DFT results

[r2SCAN meta-GGA] orthorhombic TbHf3Ni4 (Pmm2): energy of formation = -0.44 eV/atom
[GGA-PBE] monoclinic Ta4Cu3Al3Si2 (Pm): energy of formation = -0.37 eV/atom
[PBE0] LaLuO3 (R3c): energy of formation = -3.61 eV/atom
[HSEsol] Cu2Mg2Se2S (P3m1): energy of formation = -0.93 eV/atom
[r2SCAN meta-GGA] rhombohedral Sr2EuTaO6 (R-3): energy of formation = -3.25 eV/atom
[r2SCAN+U] orthorhombic Tl3CrO4 (Fmm2): energy of formation = -1.26 eV/atom
[r2SCANh] tetragonal BaAgTeF (P4/nmm): energy of formation = -2.25 eV/atom
[r2SCAN meta-GGA] tetragonal GdRe4Si2 (P4_2/mnm): energy of formation = -0.49 eV/atom
[GGA-PBE] tetragonal K2NiAs2 (I4_1/amd): energy of formation = -0.35 eV/atom
[r2SCAN+U] YCoI4F (P-42c): energy of formation = -1.57 eV/atom
[r2SCAN+U] rhombohedral Fe7O9F3 (R3): energy of formation = -1.84 eV/atom
[GGA-PBE] GdOF (R-3m): energy of formation = -3.79 eV/atom; vs expt.: formation enthalpy = -1201 kJ/mol (powder, 298 K, oxide melt drop solution calorimetry)